Simulation summary

SevenNet-l3i5 (machine-learned potential) run on CaSnS2 (P4/mmm) finished: average volume per atom = 24.1 Å³/atom
DFT (r2SCAN) run on Pb3Hg3SeTe5 (Pmm2, no. 25) finished: average volume per atom = 40.1 Å³/atom
MACE-MPA-0 (machine-learned potential) run on Al3NP2 (Imm2, no. 44) finished: average volume per atom = 16.7 Å³/atom
DFT (r2SCAN) run on lonsdaleite Ge, +1% uniaxial deformation along [1-100] finished: average volume per atom = 23.0 Å³/atom [measured: unstrained Ge (Fd-3m): volume = 22.63 Å³/atom (diffraction)]
DFT-PBEsol run on VAg3 (Pm-3m, no. 221) finished: average volume per atom = 16.6 Å³/atom
PET-OMat-S (machine-learned potential) run on EuOH (R-3m, no. 166) finished: average volume per atom = 14.1 Å³/atom
DFT (r2SCAN) run on Zr2CN (P3m1) finished: average volume per atom = 12.6 Å³/atom
PET-OMAD-S (machine-learned potential) run on SrAlSiN3 (P21, no. 4) finished: average volume per atom = 12.2 Å³/atom
DFT (r2SCAN) run on SrCu (R-3m, no. 166), -3% uniaxial deformation along [0001] finished: average volume per atom = 30.5 Å³/atom
PET-MAD-S 1.6 (machine-learned potential) run on cubic CaZrO3 finished: average volume per atom = 13.9 Å³/atom [measured: volume = 12.99 Å³/atom (diffraction)]
SOGGA run on PbRe2O6 (P-31m, no. 162) (remark: doubtful) finished: average volume per atom = 13.9 Å³/atom
hybrid DFT (HSE06) run on Ga2Al2N3As (Cmm2, no. 35) finished: average volume per atom = 13.4 Å³/atom
DFT (r2SCAN) run on BaSrNF (R3m, no. 160) finished: average volume per atom = 20.7 Å³/atom
hybrid DFT (HSE06) run on CsRb3Na2P2 (P3m1, no. 156) finished: average volume per atom = 35.8 Å³/atom
hybrid DFT (HSE06) run on LaRhP (I41md, no. 109), -1.6% uniaxial deformation along [110] finished: average volume per atom = 20.2 Å³/atom
DFT (r2SCAN) run on SrPd2Au (R-3m, no. 166) finished: average volume per atom = 22.8 Å³/atom
DFT (r2SCAN) run on NbVO5 (Pnma, no. 62) finished: average volume per atom = 16.5 Å³/atom
DFT (LDA) run on Au2GeSSe2 (Cmc21) (remark: doubtful: it relaxed to a cell whose proportions differ from the given one's by over 8%) finished: average volume per atom = 23.7 Å³/atom
DFT-PBEsol run on Mg2SnO4 (Pbam) finished: average volume per atom = 11.2 Å³/atom
DFT (r2SCAN) run on Pb2CdS2Se (Cm, no. 8), +3% equibiaxial strain in (001) finished: average volume per atom = 27.7 Å³/atom
DFT-PBEsol run on LaNiGa (P4/nmm, no. 129) finished: average volume per atom = 19.1 Å³/atom [measured: LaNiGa (P21/c): volume = 20.64 Å³/atom (diffraction)]
r²SCAN+rVV10 run on Sc4AlN5 (I4/m, no. 87) finished: average volume per atom = 10.8 Å³/atom
DFT-PBEsol run on CoNiCuAl3 (P3m1, no. 156), -0.8% equibiaxial strain in (11-20) finished: average volume per atom = 11.8 Å³/atom
hybrid DFT (HSE06) run on rock-salt NbC (Fm-3m) finished: average volume per atom = 11.0 Å³/atom [measured: volume = 11.16 Å³/atom (diffraction)]